Relaxed structures from a DFT study of Mn on Ta's site in LiTaO3 (R3c)

They can include metastable forms and reference structures, such as a clean host or a free molecule. Learned potentials proposed many of the starting structures, and made any amorphous part.

A periodic cell (Li38MnO114Ta37, charge -3, atomic moments summing to 4.8 μB), relaxed in r2SCAN:
190
Lattice="7.706 10.3812 4.6005 12.8434 -1.483 -4.6005 -5.1374 11.8642 -4.6005" pbc="T T T"
Li 7.703 10.384 -8.963
O 8.408 8.906 -7.589
O 6.081 10.513 -7.591
O 8.635 11.727 -7.59
Li 5.25 8.922 -6.831
Li 10.199 8.981 -6.822
Li 7.676 13.247 -6.83
Ta 10.27 5.94 -6.186
Ta 2.581 10.383 -6.186
Mn 7.708 10.383 -6.168
Ta 10.274 14.821 -6.186
O 12.205 3.008 -5.232
O 9.271 4.603 -5.232
O 6.772 5.725 -5.233
O 11.923 5.714 -5.233
O 4.435 7.429 -5.207
O 9.637 7.437 -5.199
O 6.622 8.94 -5.184
O 11.903 9.024 -5.207
O 1.559 9.067 -5.232
O -0.926 10.175 -5.232
O 4.193 10.186 -5.198
O 9.5 10.161 -5.184
O 1.924 11.92 -5.234
O 12.209 11.9 -5.233
O 7.002 12.043 -5.182
O 4.144 13.521 -5.232
O 9.295 13.524 -5.199
O 11.932 14.624 -5.233
O 6.788 14.693 -5.208
O 9.644 16.367 -5.233
O 11.847 17.963 -5.23
Li 10.281 2.96 -4.562
Li 7.703 7.434 -4.616
Li -0.005 11.864 -4.562
Li 5.158 11.862 -4.611
Li 10.264 11.85 -4.616
Li 12.85 16.32 -4.561
Li 2.563 7.435 -4.547
Li 12.833 7.398 -4.547
Li 7.729 16.311 -4.548
Ta 10.291 -0.029 -3.86
Ta 12.875 4.446 -3.898
Ta 7.705 4.454 -3.89
Ta -0.017 8.874 -3.898
Ta 5.227 8.897 -3.932
Ta 10.234 8.975 -3.93
Ta -2.601 13.349 -3.86
Ta 2.576 13.348 -3.89
Ta 7.662 13.273 -3.931
Ta 12.843 13.342 -3.89
Ta 10.264 17.824 -3.898
Ta 15.432 17.825 -3.86
O 8.606 -0.194 -2.932
O 5.801 1.536 -2.931
O 10.915 1.543 -2.923
O 3.58 3.122 -2.934
O 8.705 3.137 -2.931
O 13.851 3.115 -2.924
O 6.057 4.25 -2.936
O 11.204 4.248 -2.941
O 3.212 5.956 -2.909
O 8.352 5.981 -2.926
O 13.508 5.971 -2.928
O 0.987 7.565 -2.927
O 6.116 7.55 -2.864
O 11.317 7.568 -2.927
O -1.657 8.696 -2.925
O 3.466 8.663 -2.928
O 8.624 8.693 -2.905
O 13.789 8.702 -2.908
O 0.647 10.422 -2.942
O 5.786 10.434 -2.905
O 10.957 10.42 -2.865
O 16.059 10.438 -2.935
O -1.551 12.025 -2.921
O 3.574 12.025 -2.925
O 8.713 12.021 -2.904
O 13.844 12.019 -2.935
O 0.935 13.141 -2.931
O 11.198 13.141 -2.925
O 6.051 13.177 -2.865
O 16.323 13.154 -2.93
O -1.901 14.893 -2.933
O 3.222 14.879 -2.936
O 8.341 14.915 -2.928
O 13.484 14.868 -2.932
O 16.418 16.448 -2.931
O 1 16.457 -2.93
O 6.122 16.489 -2.908
O 11.272 16.477 -2.94
O 3.484 17.587 -2.935
O 8.628 17.612 -2.927
O 13.76 17.579 -2.923
O 10.93 19.336 -2.925
Li 7.72 1.491 -2.27
Li 0.006 5.926 -2.263
Li 5.133 5.92 -2.254
Li 15.416 5.939 -2.263
Li 10.285 5.95 -2.295
Li 2.582 10.364 -2.295
Li 7.707 10.381 -2.289
Li 12.858 10.381 -2.253
Li 0.003 14.815 -2.27
Li 5.131 14.842 -2.253
Li 10.257 14.828 -2.294
Li 15.4 14.836 -2.271
Li 7.7 19.278 -2.263
Ta 0.012 2.958 -1.578
Ta 5.138 2.956 -1.58
Ta 10.304 2.976 -1.59
Ta 7.701 7.417 -1.592
Ta 12.799 7.421 -1.616
Ta 17.985 7.428 -1.578
Ta 2.599 7.453 -1.616
Ta -0.002 11.835 -1.59
Ta 5.145 11.869 -1.591
Ta 10.278 11.857 -1.591
Ta 15.424 11.868 -1.581
Ta 2.562 16.32 -1.58
Ta 7.727 16.27 -1.616
Ta 12.823 16.332 -1.59
Ta 5.127 20.759 -1.578
O 1.677 2.775 -0.66
O 17.312 8.964 -0.66
O 4.136 19.408 -0.659
O 1.937 0.048 -0.632
O 4.156 1.637 -0.647
O 6.797 2.769 -0.631
O 4.501 4.502 -0.633
O 9.624 4.511 -0.639
O 1.566 6.097 -0.636
O 6.719 6.084 -0.607
O 11.848 6.084 -0.617
O 4.22 7.205 -0.616
O 9.356 7.214 -0.624
O 14.491 7.205 -0.636
O 1.917 8.947 -0.618
O 7.063 8.946 -0.614
O 12.205 8.951 -0.617
O 4.141 10.54 -0.623
O 9.276 10.541 -0.613
O 14.405 10.545 -0.632
O 19.544 10.551 -0.631
O 1.665 11.659 -0.638
O 6.787 11.661 -0.614
O 11.925 11.675 -0.608
O 17.058 11.678 -0.648
O 4.481 13.389 -0.608
O 9.629 13.394 -0.624
O 14.759 13.4 -0.631
O 1.571 14.979 -0.63
O 6.701 14.992 -0.615
O 11.836 14.977 -0.637
O 4.219 16.1 -0.633
O 9.361 16.116 -0.617
O 1.911 17.831 -0.649
O 7.069 17.845 -0.637
O 1.644 20.548 -0.631
Li 7.716 4.446 0.033
Li 2.583 4.458 0.021
Li 5.137 8.897 0.032
Li 10.279 8.896 0.032
Li 15.4 8.904 0.021
Li 2.565 13.342 0.033
Li 7.709 13.35 0.032
Li 12.845 13.355 0.033
Li 5.141 17.781 0.021
Ta 5.143 5.933 0.719
Ta 10.273 5.934 0.709
Ta 2.573 10.384 0.709
Ta 7.708 10.381 0.717
Ta 12.842 10.385 0.719
Ta 5.137 14.827 0.719
Ta 10.277 14.827 0.709
O 3.495 5.734 1.673
O 5.789 7.466 1.67
O 10.92 7.473 1.66
O 3.582 9.055 1.661
O 8.705 9.054 1.675
O 13.84 9.058 1.674
O 6.059 10.183 1.674
O 11.193 10.179 1.671
O 8.36 11.91 1.674
O 6.141 13.502 1.672
O 8.621 14.618 1.66
O 5.789 16.355 1.673
Li 7.704 7.405 2.35
Li 5.133 11.871 2.35
Li 10.286 11.866 2.35

A periodic cell (Li38MnO114Ta37, charge -1, atomic moments summing to 2.9 μB), relaxed in r2SCAN with forces of up to 0.12 eV/Å left:
190
Lattice="7.706 10.3812 4.6005 12.8434 -1.483 -4.6005 -5.1374 11.8642 -4.6005" pbc="T T T"
Li 7.706 10.382 -9.003
O 8.29 8.962 -7.454
O 6.186 10.587 -7.453
O 8.643 11.597 -7.454
Li 5.22 8.934 -6.834
Li 10.203 8.947 -6.834
Li 7.699 13.262 -6.837
Ta 10.277 5.929 -6.176
Ta 2.568 10.379 -6.176
Mn 7.707 10.381 -6.201
Ta 10.276 14.831 -6.176
O 12.204 3.014 -5.224
O 9.276 4.602 -5.224
O 6.786 5.73 -5.228
O 11.929 5.723 -5.225
O 9.631 7.441 -5.208
O 4.514 7.471 -5.227
O 1.562 9.055 -5.224
O 6.712 9.137 -5.228
O 11.826 9.071 -5.225
O 9.282 10.143 -5.227
O -0.921 10.173 -5.223
O 4.199 10.189 -5.206
O 1.919 11.914 -5.226
O 7.126 11.865 -5.227
O 12.197 11.91 -5.229
O 4.14 13.505 -5.227
O 9.294 13.516 -5.206
O 6.783 14.604 -5.227
O 11.929 14.63 -5.225
O 9.633 16.368 -5.226
O 11.842 17.959 -5.222
Li 10.277 2.957 -4.563
Li 2.587 7.421 -4.566
Li 12.831 7.425 -4.566
Li 7.706 7.461 -4.62
Li 5.18 11.841 -4.616
Li 10.236 11.839 -4.616
Li -0.005 11.866 -4.563
Li 7.706 16.295 -4.566
Li 12.851 16.317 -4.562
Ta 12.855 4.445 -3.88
Ta 7.704 4.457 -3.88
Ta -0.009 8.888 -3.88
Ta 5.201 8.922 -3.922
Ta 10.221 8.941 -3.922
Ta 2.576 13.344 -3.88
Ta 7.694 13.279 -3.922
Ta 12.837 13.341 -3.88
Ta 10.271 17.808 -3.88
Ta 10.303 -0.025 -3.842
Ta -2.604 13.333 -3.842
Ta 15.419 17.833 -3.842
O 8.631 -0.209 -2.916
O 5.781 1.53 -2.918
O 10.918 1.54 -2.928
O 3.57 3.125 -2.916
O 8.706 3.128 -2.923
O 13.843 3.116 -2.914
O 6.059 4.242 -2.923
O 11.2 4.248 -2.923
O 3.219 5.976 -2.923
O 8.355 5.979 -2.918
O 13.486 5.984 -2.925
O 1.007 7.576 -2.922
O 6.157 7.575 -2.935
O 11.268 7.608 -2.93
O -1.655 8.701 -2.916
O 3.523 8.685 -2.932
O 8.624 8.694 -2.9
O 13.766 8.699 -2.923
O 0.647 10.424 -2.924
O 5.786 10.432 -2.901
O 10.913 10.445 -2.937
O 16.059 10.429 -2.919
O -1.557 12.021 -2.925
O 3.568 12.023 -2.915
O 8.71 12.021 -2.899
O 13.847 12.025 -2.922
O 0.924 13.142 -2.924
O 6.05 13.128 -2.936
O 11.196 13.145 -2.917
O 16.335 13.141 -2.917
O -1.928 14.877 -2.917
O 3.213 14.879 -2.924
O 8.328 14.854 -2.933
O 13.488 14.875 -2.925
O 1.003 16.476 -2.916
O 6.134 16.472 -2.921
O 11.271 16.475 -2.921
O 16.416 16.478 -2.915
O 3.49 17.592 -2.918
O 8.625 17.587 -2.924
O 13.758 17.584 -2.927
O 10.931 19.33 -2.916
Li 7.707 1.481 -2.267
Li 0.007 5.931 -2.263
Li 5.144 5.935 -2.271
Li 10.281 5.948 -2.278
Li 15.409 5.937 -2.263
Li 2.58 10.366 -2.279
Li 7.706 10.38 -2.282
Li 12.836 10.384 -2.27
Li -0.001 14.828 -2.267
Li 5.137 14.821 -2.27
Li 10.257 14.826 -2.278
Li 15.412 14.831 -2.267
Li 7.703 19.272 -2.262
Ta -0.004 2.957 -1.571
Ta 5.132 2.956 -1.568
Ta 10.278 2.969 -1.585
Ta 2.59 7.433 -1.598
Ta 7.706 7.413 -1.585
Ta 12.818 7.422 -1.598
Ta 17.991 7.413 -1.57
Ta 0.003 11.859 -1.585
Ta 5.139 11.864 -1.585
Ta 10.276 11.862 -1.584
Ta 15.424 11.862 -1.568
Ta 2.565 16.323 -1.567
Ta 7.714 16.285 -1.598
Ta 12.839 16.312 -1.586
Ta 5.134 20.77 -1.571
O 1.921 0.049 -0.607
O 4.128 1.647 -0.609
O 1.635 2.75 -0.595
O 6.788 2.761 -0.62
O 4.496 4.5 -0.62
O 9.631 4.498 -0.623
O 1.577 6.102 -0.622
O 6.705 6.09 -0.619
O 11.838 6.092 -0.623
O 4.228 7.213 -0.62
O 9.353 7.208 -0.619
O 14.479 7.212 -0.623
O 7.063 8.943 -0.614
O 17.353 8.94 -0.596
O 1.929 8.95 -0.625
O 12.193 8.953 -0.621
O 4.137 10.543 -0.617
O 9.277 10.542 -0.612
O 14.409 10.541 -0.618
O 19.55 10.537 -0.605
O 17.061 11.649 -0.61
O 1.65 11.658 -0.622
O 6.784 11.661 -0.613
O 11.926 11.659 -0.621
O 4.493 13.397 -0.622
O 9.634 13.395 -0.619
O 14.768 13.397 -0.622
O 1.567 14.989 -0.619
O 6.704 14.98 -0.619
O 11.842 14.989 -0.62
O 4.219 16.105 -0.619
O 9.357 16.104 -0.624
O 1.934 17.85 -0.611
O 7.067 17.832 -0.624
O 4.135 19.455 -0.593
O 1.652 20.56 -0.605
Li 2.572 4.446 0.036
Li 7.707 4.447 0.039
Li 5.14 8.901 0.039
Li 10.272 8.896 0.039
Li 15.414 8.9 0.036
Li 2.57 13.347 0.039
Li 7.71 13.343 0.039
Li 12.846 13.346 0.039
Li 5.136 17.795 0.036
Ta 5.139 5.934 0.722
Ta 10.274 5.932 0.72
Ta 2.57 10.38 0.719
Ta 7.706 10.38 0.72
Ta 12.84 10.38 0.722
Ta 5.139 14.827 0.721
Ta 10.274 14.829 0.72
O 3.489 5.73 1.677
O 5.788 7.465 1.685
O 10.913 7.465 1.685
O 3.576 9.063 1.688
O 8.706 9.057 1.688
O 13.843 9.056 1.678
O 6.059 10.179 1.686
O 11.192 10.179 1.686
O 8.354 11.911 1.685
O 6.139 13.502 1.687
O 8.629 14.618 1.686
O 5.787 16.361 1.675
Li 7.708 7.412 2.356
Li 5.135 11.862 2.356
Li 10.275 11.866 2.356

A periodic cell (Li38MnO114Ta37, charge +1, atomic moments summing to 1.1 μB), relaxed in r2SCAN:
190
Lattice="7.706 10.3812 4.6005 12.8434 -1.483 -4.6005 -5.1374 11.8642 -4.6005" pbc="T T T"
Li 7.703 10.383 -9.012
O 8.289 8.986 -7.444
O 6.2 10.568 -7.449
O 8.616 11.597 -7.444
Li 5.153 8.931 -6.899
Li 10.23 8.902 -6.89
Li 7.733 13.309 -6.886
Ta 10.277 5.922 -6.182
Ta 2.56 10.383 -6.181
Ta 10.283 14.835 -6.179
Mn 7.727 10.344 -6.118
O 6.809 9.158 -5.27
O 9.208 10.205 -5.284
O 7.087 11.734 -5.261
O 12.196 3.017 -5.215
O 9.277 4.615 -5.211
O 6.797 5.723 -5.214
O 11.921 5.732 -5.211
O 4.543 7.491 -5.221
O 9.63 7.487 -5.24
O 1.568 9.056 -5.21
O 11.795 9.085 -5.22
O -0.921 10.178 -5.214
O 4.238 10.159 -5.237
O 1.927 11.904 -5.21
O 12.191 11.925 -5.213
O 4.129 13.495 -5.211
O 9.259 13.501 -5.232
O 6.786 14.567 -5.226
O 11.918 14.629 -5.211
O 9.627 16.364 -5.214
O 11.841 17.955 -5.212
Li 10.272 2.953 -4.56
Li 2.573 7.409 -4.57
Li 7.746 7.38 -4.559
Li 12.848 7.419 -4.57
Li 5.118 11.836 -4.568
Li -0.011 11.873 -4.559
Li 7.699 16.312 -4.572
Li 12.854 16.316 -4.559
Li 10.273 11.91 -4.547
Ta 7.696 4.439 -3.868
Ta 12.827 4.443 -3.863
Ta 10.302 8.846 -3.866
Ta 0.002 8.915 -3.862
Ta 5.082 8.91 -3.858
Ta 12.852 13.345 -3.867
Ta 2.566 13.355 -3.868
Ta 7.737 13.394 -3.87
Ta 10.284 17.782 -3.863
Ta 10.314 -0.036 -3.835
Ta -2.623 13.332 -3.835
Ta 15.412 17.839 -3.844
O 6.151 7.596 -2.959
O 8.596 8.708 -2.98
O 10.892 10.429 -2.959
O 8.704 12 -2.966
O 6.07 13.117 -2.961
O 8.638 -0.218 -2.906
O 5.769 1.528 -2.916
O 10.935 1.522 -2.9
O 3.566 3.128 -2.912
O 8.712 3.115 -2.91
O 13.838 3.13 -2.91
O 6.059 4.238 -2.912
O 11.188 4.237 -2.906
O 3.208 5.993 -2.926
O 8.352 5.981 -2.924
O 13.475 5.983 -2.911
O 1.005 7.583 -2.909
O 11.249 7.559 -2.902
O -1.646 8.7 -2.914
O 3.485 8.718 -2.905
O 13.75 8.684 -2.924
O 0.641 10.438 -2.906
O 5.794 10.439 -2.943
O 16.055 10.427 -2.912
O -1.58 12.02 -2.901
O 3.568 12.023 -2.916
O 13.848 12.029 -2.911
O 0.911 13.144 -2.91
O 11.191 13.141 -2.923
O 16.339 13.135 -2.914
O -1.942 14.876 -2.908
O 3.207 14.881 -2.914
O 8.37 14.866 -2.908
O 13.492 14.886 -2.911
O 1.004 16.486 -2.916
O 6.15 16.47 -2.924
O 11.281 16.47 -2.902
O 16.414 16.494 -2.906
O 3.49 17.595 -2.916
O 8.628 17.582 -2.912
O 13.757 17.601 -2.91
O 10.919 19.32 -2.913
Li 7.699 1.471 -2.263
Li -0.004 5.929 -2.259
Li 5.136 5.934 -2.274
Li 15.412 5.932 -2.259
Li 7.701 10.382 -2.282
Li 12.838 10.382 -2.271
Li -0.008 14.84 -2.264
Li 5.138 14.825 -2.274
Li 15.42 14.831 -2.262
Li 7.701 19.281 -2.258
Li 10.263 5.908 -2.241
Li 2.553 10.398 -2.239
Li 10.293 14.83 -2.242
Ta -0.011 2.959 -1.568
Ta 5.12 2.952 -1.556
Ta 10.257 2.951 -1.578
Ta 2.55 7.396 -1.556
Ta 7.701 7.418 -1.585
Ta 12.871 7.41 -1.553
Ta 17.989 7.41 -1.569
Ta -0.006 11.887 -1.578
Ta 5.14 11.866 -1.581
Ta 10.272 11.858 -1.583
Ta 15.431 11.856 -1.556
Ta 2.566 16.331 -1.561
Ta 7.695 16.339 -1.554
Ta 12.86 16.308 -1.574
Ta 5.134 20.776 -1.566
O 1.914 0.049 -0.599
O 4.118 1.649 -0.596
O 1.624 2.748 -0.586
O 6.78 2.753 -0.614
O 4.491 4.5 -0.614
O 9.642 4.488 -0.611
O 1.566 6.082 -0.606
O 6.697 6.104 -0.633
O 11.843 6.097 -0.612
O 4.215 7.216 -0.623
O 9.351 7.211 -0.632
O 14.5 7.218 -0.606
O 1.927 8.943 -0.612
O 12.193 8.944 -0.621
O 17.359 8.934 -0.586
O 7.063 8.951 -0.629
O 4.133 10.548 -0.621
O 9.268 10.54 -0.627
O 14.409 10.539 -0.61
O 19.549 10.536 -0.6
O 11.915 11.647 -0.632
O 17.062 11.643 -0.597
O 1.632 11.654 -0.608
O 6.786 11.659 -0.623
O 4.502 13.402 -0.631
O 9.631 13.392 -0.629
O 14.774 13.394 -0.613
O 1.563 14.998 -0.613
O 6.707 14.989 -0.62
O 11.842 15.004 -0.608
O 4.217 16.112 -0.613
O 9.347 16.107 -0.615
O 1.936 17.857 -0.6
O 7.051 17.851 -0.608
O 4.133 19.468 -0.584
O 1.65 20.564 -0.601
Li 2.566 4.432 0.047
Li 7.704 4.45 0.039
Li 5.138 8.903 0.043
Li 10.269 8.897 0.045
Li 15.429 8.905 0.049
Li 2.568 13.347 0.041
Li 7.708 13.345 0.044
Li 12.841 13.345 0.041
Li 5.122 17.809 0.047
Ta 5.134 5.935 0.723
Ta 10.274 5.935 0.73
Ta 2.567 10.38 0.731
Ta 7.703 10.382 0.728
Ta 12.839 10.379 0.725
Ta 5.135 14.829 0.723
Ta 10.27 14.83 0.73
O 3.487 5.728 1.683
O 5.783 7.465 1.684
O 10.911 7.462 1.692
O 3.569 9.065 1.696
O 8.709 9.061 1.685
O 13.847 9.057 1.687
O 6.056 10.173 1.683
O 11.192 10.178 1.686
O 8.348 11.915 1.683
O 6.137 13.508 1.687
O 8.629 14.622 1.692
O 5.779 16.367 1.682
Li 7.708 7.418 2.354
Li 5.135 11.86 2.357
Li 10.269 11.866 2.358

A periodic cell (Li16MnO48Ta15, charge +2), relaxed in HSE06 with forces of up to 0.12 eV/Å left:
80
Lattice="5.1374 -8.8982 0 -5.1374 -8.8982 0 -5.1374 -2.9661 -9.201" pbc="T T T"
Li -2.596 -16.315 -9.157
Li -5.123 -11.887 -9.155
Li -2.547 -7.394 -9.157
Li 0.004 -11.862 -9.096
Ta -5.137 -14.832 -8.495
Ta -7.766 -10.405 -8.447
Ta -2.52 -10.428 -8.444
Ta -5.134 -5.875 -8.449
O -4.241 -19.55 -7.516
O -4.112 -16.115 -7.519
O -6.763 -15.071 -7.525
O -1.623 -15.012 -7.475
O -4.534 -13.296 -7.526
O -6.73 -11.693 -7.477
O -1.498 -11.704 -7.507
O -4.179 -10.621 -7.497
O -7.103 -8.858 -7.499
O -1.92 -8.877 -7.483
O -4.123 -7.199 -7.491
O -4.548 -4.329 -7.502
Li -5.094 -17.785 -6.953
Li -7.71 -13.394 -6.95
Li -2.614 -13.325 -6.946
Li -5.135 -8.902 -6.875
Ta -2.546 -16.319 -6.2
Ta -5.15 -11.849 -6.199
Ta -2.574 -7.439 -6.201
Mn 0.004 -11.886 -6.112
O -0.809 -13.064 -5.4
O -0.621 -10.574 -5.448
O -3.694 -3.085 -5.42
O -3.623 -17.615 -5.23
O -3.149 -14.756 -5.201
O -6.181 -13.15 -5.196
O -3.486 -12.131 -5.228
O -5.75 -10.333 -5.217
O -3.578 -8.711 -5.212
O -0.924 -7.683 -5.201
O -6.076 -7.64 -5.208
O -3.156 -5.846 -5.235
Li -5.135 -14.829 -4.706
Li -2.525 -19.165 -4.517
Li -2.694 -10.409 -4.515
Li -5.046 -6.03 -4.517
Ta -5.138 -8.898 -3.869
Ta -2.719 -13.366 -3.809
Ta 0.067 -8.754 -3.806
Ta -2.479 -4.574 -3.808
O -1.553 -14.613 -2.962
O 0.929 -13.556 -2.999
O -1.928 -11.817 -3
O 1.004 -10.212 -2.993
O -1.601 -9.146 -2.977
O -1.981 -2.929 -2.978
O -1.643 -18.016 -2.926
O -4.121 -10.209 -2.922
O -4.503 -7.356 -2.93
O -4.269 -13.531 -2.849
O 0.691 -7.326 -2.849
O -1.554 -5.826 -2.846
Li 0.001 -11.867 -2.322
Li -2.493 -16.309 -2.232
Li -2.597 -7.484 -2.235
Li -0.043 -2.903 -2.245
Ta 0.002 -14.821 -1.586
Ta -2.552 -10.39 -1.591
Ta 2.559 -10.392 -1.589
Ta 0.004 -5.93 -1.411
O -3.156 -8.844 -0.651
O -1.019 -16.117 -0.639
O -0.622 -13.293 -0.641
O -3.569 -11.663 -0.596
O 1.561 -11.693 -0.636
O -0.922 -10.601 -0.637
O 1.958 -8.86 -0.611
O -3.511 -6.153 -0.606
O -0.94 -1.725 -0.643
O -0.98 -7.262 -0.549
O 1.653 -6.119 -0.549
O -0.655 -4.403 -0.548

A periodic cell (Li16MnO48Ta15, charge +1, net moment 1 μB), relaxed in HSE06 with forces of up to 0.23 eV/Å left:
80
Lattice="5.1374 -8.8982 0 -5.1374 -8.8982 0 -5.1374 -2.9661 -9.201" pbc="T T T"
Li -2.596 -16.309 -9.178
Li -5.126 -11.861 -9.169
Li -2.571 -7.431 -9.18
Li -0.008 -11.862 -9.112
Ta -5.156 -14.823 -8.491
Ta -7.723 -10.397 -8.465
Ta -2.535 -10.426 -8.452
Ta -5.127 -5.909 -8.47
O -4.215 -19.534 -7.456
O -4.104 -16.098 -7.518
O -6.764 -15.061 -7.508
O -1.605 -14.996 -7.476
O -4.523 -13.287 -7.535
O -6.698 -11.676 -7.51
O -1.494 -11.697 -7.473
O -4.183 -10.615 -7.505
O -1.907 -8.878 -7.514
O -7.096 -8.842 -7.517
O -4.121 -7.231 -7.516
O -4.498 -4.359 -7.502
Li -5.077 -17.736 -6.983
Li -2.635 -13.315 -6.978
Li -5.134 -8.915 -6.89
Li -2.584 -4.438 -6.839
Mn 0.104 -11.91 -6.342
Ta -2.544 -16.311 -6.19
Ta -5.136 -11.862 -6.183
Ta -2.583 -7.453 -6.193
O -3.549 -3.219 -5.279
O -3.592 -17.593 -5.223
O -3.137 -14.738 -5.219
O -6.147 -13.168 -5.224
O -0.796 -13.17 -5.226
O -3.477 -12.11 -5.233
O -0.612 -10.534 -5.204
O -5.764 -10.338 -5.223
O -3.58 -8.746 -5.224
O -0.917 -7.73 -5.238
O -6.061 -7.637 -5.219
O -3.154 -5.932 -5.202
Li -2.619 -10.419 -4.555
Li 2.517 -10.404 -4.609
Li -0.044 -5.923 -4.647
Li -5.059 -6.02 -4.527
Ta -5.154 -8.912 -3.877
Ta -2.602 -4.433 -3.912
Ta -2.659 -13.349 -3.828
Ta 0.045 -8.81 -3.83
O -1.907 -11.801 -2.976
O -1.964 -2.899 -2.952
O -1.646 -18.011 -2.92
O -1.58 -14.629 -2.918
O 0.909 -13.574 -2.936
O -4.221 -13.515 -2.861
O -4.121 -10.207 -2.921
O 0.994 -10.201 -2.938
O -1.615 -9.113 -2.938
O -4.525 -7.362 -2.935
O 0.651 -7.328 -2.894
O -1.564 -5.713 -2.902
Li 0.007 -11.868 -2.291
Li -2.591 -7.401 -2.282
Li -0.04 -2.918 -2.254
Li 2.597 -7.41 -2.216
Ta -0.009 -14.827 -1.583
Ta -2.562 -10.372 -1.59
Ta 2.567 -10.397 -1.587
Ta -0.035 -5.912 -1.516
O -1.027 -16.136 -0.629
O -0.634 -13.297 -0.621
O -3.568 -11.667 -0.607
O 1.556 -11.689 -0.629
O -0.933 -10.591 -0.625
O 1.96 -8.862 -0.606
O -3.184 -8.845 -0.625
O -1.023 -7.233 -0.593
O -3.54 -6.164 -0.582
O 1.6 -6.151 -0.577
O -0.65 -4.385 -0.572
O -0.931 -1.71 -0.622

A periodic cell (Li16MnO48Ta15, net moment 2 μB), relaxed in HSE06 with forces of up to 0.21 eV/Å left:
80
Lattice="5.1374 -8.8982 0 -5.1374 -8.8982 0 -5.1374 -2.9661 -9.201" pbc="T T T"
Li -5.143 -11.861 -9.187
Li -7.662 -7.427 -9.175
Li -2.559 -7.41 -9.18
Li 0.016 -11.868 -9.06
Ta -5.119 -14.839 -8.48
Ta -7.755 -10.39 -8.457
Ta -2.552 -10.399 -8.467
Ta -5.13 -5.889 -8.452
O -4.225 -19.545 -7.48
O -4.133 -16.143 -7.509
O -6.766 -15.06 -7.532
O -1.637 -15.054 -7.534
O -4.518 -13.304 -7.508
O -6.732 -11.696 -7.504
O -1.536 -11.668 -7.467
O -4.206 -10.606 -7.524
O -7.083 -8.855 -7.519
O -1.95 -8.852 -7.518
O -4.128 -7.221 -7.504
O -4.554 -4.371 -7.455
Li -7.722 -13.405 -6.98
Li -5.143 -8.889 -6.893
Li -2.508 -13.338 -6.84
Li -0.01 -8.976 -6.842
Mn -0.089 -11.822 -6.256
Ta -2.557 -16.322 -6.186
Ta -5.154 -11.85 -6.192
Ta -2.564 -7.418 -6.188
O -1.019 -13.06 -5.251
O -0.62 -10.361 -5.267
O -3.562 -17.61 -5.208
O -3.165 -14.77 -5.243
O -6.228 -13.131 -5.228
O -3.554 -12.075 -5.192
O -5.766 -10.312 -5.235
O -3.566 -8.714 -5.216
O -6.06 -7.617 -5.217
O -0.933 -7.635 -5.218
O -3.186 -5.846 -5.246
O -3.671 -3.051 -5.192
Li 0.002 -14.748 -4.654
Li -2.538 -19.202 -4.553
Li -5.078 -14.849 -4.564
Li -2.536 -10.406 -4.612
Ta -2.531 -13.331 -3.919
Ta -5.122 -8.891 -3.878
Ta -0.009 -8.949 -3.916
Ta -2.528 -4.532 -3.835
O -1.631 -18.019 -2.927
O -1.535 -14.649 -2.941
O -4.184 -13.606 -2.937
O 0.935 -13.55 -2.94
O -1.95 -11.819 -2.9
O -4.134 -10.203 -2.909
O 1.021 -10.233 -2.932
O -1.637 -9.136 -2.932
O -4.488 -7.369 -2.914
O 0.612 -7.411 -2.916
O -1.568 -5.8 -2.891
O -1.947 -2.94 -2.941
Li -0.007 -11.871 -2.29
Li 2.565 -7.426 -2.306
Li 0.023 -3.001 -2.27
Li -2.558 -7.464 -2.224
Ta -0.004 -14.84 -1.587
Ta -2.56 -10.384 -1.58
Ta 2.58 -10.397 -1.587
Ta 0.043 -5.958 -1.553
O -0.998 -16.138 -0.608
O -0.615 -13.299 -0.634
O -3.565 -11.664 -0.583
O 1.577 -11.694 -0.614
O -0.925 -10.594 -0.615
O 1.967 -8.868 -0.605
O -3.185 -8.84 -0.623
O -0.995 -7.232 -0.59
O -3.507 -6.15 -0.604
O 1.674 -6.157 -0.611
O -0.587 -4.414 -0.626
O -0.925 -1.708 -0.618
